Calculated properties

Q: What does rSCAN give for WReCo2P2 (space group Pmn21) (remark: doubtful: it includes the strain energy of another functional's geometry)?
A: The E_f is -0.35 eV per atom.

Q: What does PBE give for Hf2RuNi (space group I4/mmm)?
A: The density of electronic states g(E) within roughly 0.4 eV on either side of the Fermi level is 0.781 states/eV per atom.

Task: estimate the LDA result for a sheet of Sb2SeTe2 (+1% uniaxial strain along a shortest lattice vector) (remark: without LO-TO splitting).
Answer: highest optical phonon frequency at Γ 187 cm^-1

Task: estimate the PBEsol result for Sc2O3 (space group R3m) (under uniaxial strain of +1.2% in the [11-20] direction).
Answer: avg. transverse strain ε_T -0.476 %

Task: estimate the PBE result for MoAl2B2 (space group Imm2) (remark: doubtful: it includes the strain energy of another functional's geometry).
Answer: E_f 0.03 eV per atom

Q: What does LDA give for K2Te (space group P63/mmc)?
A: The V/N is 33.9 A^3/atom.
In the lab, K2Te (Fm-3m) shows a volume of 45.15 Å³/atom (diffraction).

Q: What does r²SCAN give for LaTeCl (space group P4/nmm) (remark: without LO-TO splitting)?
A: The highest optical phonon frequency at Γ is 236 cm^-1.

Q: What does MACE-MPA-0 (machine-learned potential) give for Hf2N2O (space group P21/m)?
A: The relative total energy (C2/c phase taken as zero) is 28.37 meV/atom.

Q: What does RPBE give for SrCrO4 (space group I41/amd)?
A: The average electron effective mass is 1.65 m_e.

Task: estimate the HSE06@PBE result for InGa2P3 (space group Imm2) (+2% isotropic strain within the (001) plane).
Answer: calculated bandgap energy 1.88 eV

Task: estimate the r²SCAN result for CdZnO2 (space group P3m1).
Answer: relative energy ΔE vs. Cm (form 1) 18.03 meV/atom

Q: What does PBE give for hcp Pd (space group P63/mmc)?
A: The lowest zone-centre optic mode frequency (negative when imaginary) is 64.12 cm^-1.